Simulation summary

- Cu4GeSe4 (space group No. 160): r2SCAN volume 20.0 Å³/atom
- ZrO (space group No. 221): r2SCAN volume 14.2 Å³/atom; vs lab value: ZrO (Fm-3m): volume 12.33 Å³/atom (diffraction)
- Ti4Sc5N7 (space group No. 166): r2SCAN volume 11.8 Å³/atom
- Li4SrMg4 (space group I4/mmm): r2SCAN volume 24.6 Å³/atom